{"compound": "monoclinic iron nickel boride FeNi3B3", "space_group": "Cc", "method": "SevenNet-l3i5 (machine-learned potential)", "lowest ω_opt(Γ) (< 0 if imaginary) [cm-1]": 90.30}
{"compound": "trigonal barium magnesium antimonide BaMg2Sb2", "space_group": "P-3m1", "method": "PBE", "B0 [GPa]": 36}
{"compound": "rock-salt CdS", "space_group": "Fm-3m", "experimental value": "CdS (F-43m): highest zone-centre phonon = 246 cm⁻¹ (film, 4.1 nm, 100 K, in situ resonant Raman)", "method": "LDA", "remark": "without LO-TO splitting", "highest optical phonon frequency at Γ [cm-1]": 144}
{"compound": "trigonal lithium platinum carbide Li2PtC2", "space_group": "P-3m1", "method": "PBE", "Hill shear modulus [GPa]": 30.16, "Young's modulus (Voigt–Reuss–Hill average) [GPa]": 78.57, "elastic tensor component C11 [GPa]": 52.52, "elastic tensor component C12 [GPa]": 24.64, "elastic tensor component C13 [GPa]": 19.26, "elastic tensor component C33 [GPa]": 619.6}
{"compound": "orthorhombic LaAlRu intermetallic", "space_group": "Imma", "system": "+2.25% (001) biaxial strain, out-of-plane dimension fixed", "method": "PBE", "theoretical band gap [eV]": 0.00}
{"compound": "CuAu-I ordered As2GaIn", "system": "+0.75% (001) biaxial strain", "method": "revPBE", "volume [A^3/atom]": 27.4}
{"compound": "tetragonal H2OTi", "space_group": "P4/mmm", "method": "LDA", "density [g/cm^3]": 2.284, "mean nearest-neighbour distance [Å]": 1.816, "unit cell dimension a [Å]": 3.629, "unit-cell parameter c [Å]": 3.638, "⟨d⟩ from the H site to its 2 NNs [Å]": 1.814}
{"compound": "trigonal As2GaIn2P", "space_group": "P3m1", "method": "PBE", "E_f [eV/atom]": -0.27}
{"compound": "rhombohedral titanium niobium nitride Ti3Nb2N5", "space_group": "R-3m", "system": "in the Hf3Nb2N5 lattice", "method": "r2SCAN", "mean nearest-neighbour distance [Å]": 2.224, "⟨d⟩ from the Ti site to its 6 NNs [Å]": 2.212}
{"compound": "antifluorite Na2Se", "space_group": "Fm-3m", "method": "LDA", "theoretical minimum direct band gap [eV]": 1.966}
{"compound": "cubic lead chromium tantalum oxide Pb2CrTaO6", "space_group": "Fm-3m", "method": "PBE+U", "magnetic moment [Bohr magnetons per atom]": 0.00}
{"compound": "Ba2RuNbO6", "space_group": "P4/mmm", "system": "+3% biaxial strain in the (001) plane, other dimensions held", "method": "SevenNet-l3i5 (machine-learned potential)", "energy relative to the unstrained structure [meV atom⁻¹]": 27.76, "average in-plane normal stress (+ tensile, − compressive) [GPa]": 9.880}
{"compound": "tetragonal cesium sodium bismuth iodide Cs2NaBiI6", "space_group": "P4/mmm", "system": "P4/mmm atomic arrangement with 67% mixed pairs", "method": "PBE+D3", "volume [A^3/atom]": 47.9}
{"compound": "orthorhombic AsNbSe4", "space_group": "Cmmm", "method": "PBE", "electronic density of states at the Fermi level N(EF) [states/eV per atom]": 0.264}
{"compound": "trigonal BGaNP", "space_group": "P3m1", "system": "at 6 GPa", "method": "LDA", "density of states N(E) averaged over approximately EF ± 0.2 eV [states/eV per atom]": 0.160, "⟨vF⟩ [10⁵ m/s]": 11.96}
{"compound": "monoclinic MoS3Se3W2", "space_group": "Cm", "system": "+0.8% (001) biaxial strain", "method": "PET-OMat-S+D3(BJ) (machine-learned potential)", "energy relative to the unstrained structure [meV atom⁻¹]": 0.931, "average in-plane normal stress (+ tensile, − compressive) [GPa]": 0.985}